Computed values

| formula | space group | case | functional | result | experimental value |
|---|---|---|---|---|---|
| Fe$_{6}$HfGe$_{6}$ | P6/mmm | - | DFT (PBE) | density of electronic states g(E) within roughly 0.4 eV on either side of the Fermi level 0.857 states/eV per atom; spin polarization ratio near the Fermi energy -22.35 %; largest single-site spin moment (m$_{max}$) 1.898 Bohr magnetons | ordered moment 1.9 μB (for Fe, at a low temperature, by neutron diffraction, on a powder) |
| Co$_{2}$VTiSi$_{2}$ | Pmc2$_{1}$ | +1.2% [001] uniaxial strain | DFT (PBE) | density of electronic states g(E) within roughly 0.4 eV on either side of the Fermi level 0.782 states/eV per atom; energy difference ΔE with respect to the unstrained lattice 1.230 meV atom⁻¹; stress along the uniaxial loading direction (positive for tension) 2.719 GPa | - |
| Ga$_{3}$In$_{3}$NSb$_{5}$ | Cm | - | DFT (PBE) | density of electronic states g(E) within roughly 0.4 eV on either side of the Fermi level 0.140 states/eV per atom | - |
| Al$_{2}$B$_{4}$N$_{5}$P | Cm | at 1.5 gigapascals | rVV10 | density of electronic states g(E) within roughly 0.4 eV on either side of the Fermi level 0.091 states/eV per atom | - |